Calculated properties

With DFT (r2SCAN), we obtain for beta-BeO ((001) in-plane biaxial strain of +1%) (remark: without LO-TO splitting) a top optical phonon of 983 cm-1. In the lab, unstrained BeO (bromellite, P63mc) shows a highest zone-centre phonon of 1097 cm⁻¹ (Raman). With r2SCAN+SOC, we obtain for HfRuGe (space group Pnma) (under biaxial strain of +1% in the (100) plane, other dimensions fixed) a density of states within about 0.4 eV of the Fermi level of 0.341 states/eV per atom. Calculations on face-centered cubic Al with OFR2 yield a volume of 15.9 Å³/atom. In experiments on Al (Fm-3m), the volume is 16.60 Å³/atom (diffraction). With hybrid DFT (HSE06), we obtain for MoTaS₄ (space group P6̄m2) (-1.5% uniaxial deformation along [0001]) a computed band gap of 0.00 eV.